AlNbO3 [P-6m2] by HSE06 -> calculated minimum vertical gap between the valence and conduction bands 2.61 eV
rock-salt CuI by HSE06 -> calculated minimum vertical gap between the valence and conduction bands 3.13 eV; vs measured: CuI (F-43m): band gap = 3.0 eV
Sb3S4Cl [No. 12] by HSE06 -> calculated minimum vertical gap between the valence and conduction bands 0.95 eV, calculated fundamental gap including spin–orbit effects 0.42 eV
Hg2TaOF5 [P1] by HSE06 -> calculated minimum vertical gap between the valence and conduction bands 4.40 eV
KAs2O3I [No. 160] by HSE06 -> calculated minimum vertical gap between the valence and conduction bands 4.66 eV
ScSeBr [No. 59] by HSE06+D3 -> calculated minimum vertical gap between the valence and conduction bands 2.30 eV, mass density 4.43 g/cc, formation energy ΔE_cp relative to the most competing phases 11 meV atom⁻¹
HgICl [No. 26] by HSE06 -> calculated minimum vertical gap between the valence and conduction bands 2.29 eV
monoclinic BaBiO3 [No. 12] by HSE06 -> calculated minimum vertical gap between the valence and conduction bands 1.77 eV
wurtz-stannite Li2CdGeO4 by PBE -> calculated minimum vertical gap between the valence and conduction bands 2.60 eV
GaBH4 [No. 160] by HSE06 -> calculated minimum vertical gap between the valence and conduction bands 3.74 eV
Cd3ZnTe4 [I-42m] by HSE06 -> calculated minimum vertical gap between the valence and conduction bands 1.71 eV
K2ZnSbCl [No. 194] by HSE06 -> calculated minimum vertical gap between the valence and conduction bands 1.47 eV, calculated fundamental gap including spin–orbit effects 1.26 eV, mass density 3.13 g/cc, formation energy ΔE_cp relative to the most competing phases 3 meV atom⁻¹
K2SrCdSb2 [No. 26] by HSE06 -> calculated minimum vertical gap between the valence and conduction bands 0.90 eV
CaTa4O11 [P6322] by r2SCAN -> calculated minimum vertical gap between the valence and conduction bands 4.16 eV; vs measured: band gap = 4.5 eV (optical transmission)
KSnBiAs2 [No. 156] by HSE06 -> calculated minimum vertical gap between the valence and conduction bands 0.93 eV
Cs3PdH3 [No. 123] by HSE06 -> calculated minimum vertical gap between the valence and conduction bands 1.99 eV
Li3ClF6 [No. 8] by HSE06 -> calculated minimum vertical gap between the valence and conduction bands 5.87 eV, mass density 2.46 g/cc
Na2CdSe2 [No. 36] by HSE06 -> calculated minimum vertical gap between the valence and conduction bands 2.21 eV
PbGa2Te4 [I-4] by r²SCAN+rVV10 -> calculated minimum vertical gap between the valence and conduction bands 1.32 eV
ordered Rb0.5Na0.5I [No. 166] by r²SCAN+rVV10 -> calculated minimum vertical gap between the valence and conduction bands 4.30 eV
Na2CaTiO4 [No. 121] by HSE06 -> calculated minimum vertical gap between the valence and conduction bands 5.41 eV
TiGeO4 [No. 63] by HSE06 -> calculated minimum vertical gap between the valence and conduction bands 3.36 eV
Rb2NbOCl5 [No. 7] by r2SCAN -> calculated minimum vertical gap between the valence and conduction bands 2.43 eV
MgSnF4 [No. 15] by HSE06 -> calculated minimum vertical gap between the valence and conduction bands 4.57 eV